First-principles data

1. Ba2SrWO6 (C2/m), (010) surface, 12.0 Å film: HSE06 VBM depth below vacuum 5.78 eV
2. Y2CoSi2 (C2/m), (010) surface, 4.1 Å film: HSE06 electron work function 3.49 eV
3. HgCd4SeTe4 (Imm2, No. 44), (100) facet, film thickness 4.5 Å: r2SCAN+SOC (remark: doubtful: it includes the strain energy of another functional's geometry) E_surf 0.21 J/m2
4. SnIrY (Pnma, No. 62), Ir-site Pt (Pt_{Ir}), on 1 of 8 sublattice sites: HSE06 N(E) within ~0.4 eV of EF 0.429 states/eV per atom
5. Sn2HfGeO8 (Cm, No. 8), neutral Hf self-interstitial (Hf_{i}), supercell size: 36 atoms: HSE06 theoretical largest energy gap near the Fermi level 2.209 eV, theoretical energy of the lowest unoccupied state relative to the highest occupied state 2.209 eV
6. MoTa4, slab cut parallel to the (001) plane, film thickness ~8 Å, {100}-oriented with respect to the parent cubic axes: LDA electron work function 4.25 eV
7. tetragonal zircon VBiO4 (I41/amd, No. 141): SevenNet-0 (machine-learned potential) atomic volume 14.9 Å3/atom [experiment: volume = 14.63 Å³/atom (diffraction)]
8. Hg4Cd3MgTe8 (Pm, No. 6), Hg-site Pb (Pb_{Hg}) (site 1 of 4), on 1 of 8 sublattice sites: PBEsol substitution energy E_sub 0.36 eV
9. RbSn2Cl5 (Fmmm), Au substituting for Sn, 1 in 8: r²SCAN total spin moment per cell 1.001 μB, highest spin magnetic moment among all atomic sites 0.227 μB
10. Al4In4P3As5 (Cm, No. 8), In-site Mg (Mg_{In}) (site 2 of 4), on 1 of 8 sublattice sites: HSE06 (remark: doubtful: the k-mesh, or the interpolation on it, may be too coarse) theoretical largest energy gap near the Fermi level 1.568 eV
11. FeBaO6I (P312, No. 149), neutral I self-interstitial (I_{i}), 27-atom host supercell, chemical potentials taken from the elemental phases: rMS-RPBEl (remark: not the ground state; doubtful: it includes the strain energy of another functional's geometry) defect formation enthalpy ΔHf 2.15 eV
12. CoAuO2 (P63/mmc, No. 194), Co-site Zn (Zn_{Co}), on 1 of 8 sublattice sites: r²SCAN (remark: doubtful: the moment doesn't fit the electron count, so bands are partly filled on this k-mesh) theoretical largest energy gap near the Fermi level 0.334 eV, theoretical energy of the lowest unoccupied state relative to the highest occupied state 0.000 eV
13. Mo4S3Se3Te2 (Cm, No. 8), neutral Mo monovacancy (V_{Mo}) (site 1 of 4), supercell size: 24 atoms: HSE06+D3(BJ) theoretical largest energy gap near the Fermi level 0.238 eV, theoretical energy of the lowest unoccupied state relative to the highest occupied state 0.238 eV
14. Ni3GeSe4 (I-42m, No. 121): PBEsol N(E) within ~0.4 eV of EF 0.747 states/eV per atom
15. 1T-PtSe2, Pt-site Te (Te_{Pt}), on 1 of 9 sublattice sites: SCAN+rVV10 N(E) within ~0.4 eV of EF 0.118 states/eV per atom
16. AuPdCs2O4 (Amm2, No. 38), neutral Cs self-interstitial (Cs_{i}), supercell size: 32 atoms: rev-vdW-DF2 N(E) within ~0.4 eV of EF 0.518 states/eV per atom